| formula | symmetry | case | theory | volume per atom [Å³ per atom] | measured |
|---|---|---|---|---|---|
| BaAgBi | P6₃/mmc | at 1.5 GPa | optB88-vdW | 32.9 | BaAgBi (P63/mmc) at ambient pressure: volume = 32.39 Å³/atom (diffraction) |
| L12 Pt3Pb | Pm-3m | - | DFT-PBE | 17.6 | volume = 16.71 Å³/atom (diffraction) |
| TlSe-type TlInS2 | I4/mcm | - | DFT (r2SCAN) | 26.1 | TlInS2 (P63/mmc): volume = 23.43 Å³/atom (diffraction) |
| HfTi₃Si₄ | Pm | +1.5% biaxial strain in the (001) plane | PET-MAD-S 1.6 (machine-learned potential) | 15.7 | - |
| demicheleite-(Cl) (BiSCl) | Pnma | at 6 GPa | PBE+D3(BJ) | 22.1 | BiSCl (Pnma) at ambient pressure: volume = 25.33 Å³/atom (diffraction) |
| AgBiCrMoO8 | I-4 | -3% biaxial strain in the (110) plane | DFT-PBE | 13.3 | - |
| Ag₂CuSn | P3m1 | at 10 GPa | DFT (r2SCAN) | 16.5 | - |
| PdRuFe₄ | Cmme | +2.4% biaxial strain in the (001) plane | DFT-PBE | 13.4 | - |
| GeBi₂Te₄ | R3̄m | +2% biaxial strain in the (0001) plane | DFT (LDA) | 31.6 | unstrained GeBi2Te4 (R-3m): volume = 29.61 Å³/atom (diffraction) |
| NiTi₂S₂Se₂ | Cm | -2% uniaxial strain along [100] | PET-OMat-S (machine-learned potential) | 17.2 | - |
| Li2SrGa2 | I4/mmm | +2% biaxial strain in the (001) plane | SCAN | 22.6 | - |
| MnO | R-3m | - | DFT-PBEsol | 10.4 | MnO (Fm-3m): volume = 10.98 Å³/atom (diffraction) |
| Zn₇SeSTe₅ | Cm | - | DFT (LDA) | 24.9 | - |
| GaAl2N3 | P3m1 | P3m1 order with 17% unlike pairs | MACE-MPA-0+D3(BJ) (machine-learned potential) | 10.8 | - |
| CdZn5S3Se3 | Cm | - | DFT (LDA) | 21.0 | - |
| Ga₂PAs | P3m1 | - | DFT (LDA) | 21.1 | - |
| ZrWSiN | R3m | - | DFT (r2SCAN) | 14.3 | - |
| ScBa₂BiO₆ | P4/mmm | - | DFT-PBEsol | 14.7 | - |
| CaMgHfGe₂ | Cmmm | +2% biaxial strain in the (001) plane | DFT-PBEsol | 20.7 | - |
| Ge₅Si₁₁ | Pm | +1% biaxial strain in the (010) plane | PET-OMAD-S (machine-learned potential) | 21.1 | - |
| MgO | P42/mnm | - | PET-OMAD-S (machine-learned potential) | 12.5 | MgO (Fm-3m): volume = 9.35 Å³/atom (300 K, diffraction) |
| Ca | Im3̄m | - | DFT-PBEsol | 40.5 | Ca (Fm-3m): volume = 43.63 Å³/atom (299 K, diffraction) |
| HfZrTi₂O₈ | Pmmm | -2% biaxial strain in the (001) plane | DFT-PBE | 11.5 | - |
| CsCl-type LaZn | Pm-3m | - | DFT (r2SCAN) | 26.5 | volume = 26.37 Å³/atom (diffraction) |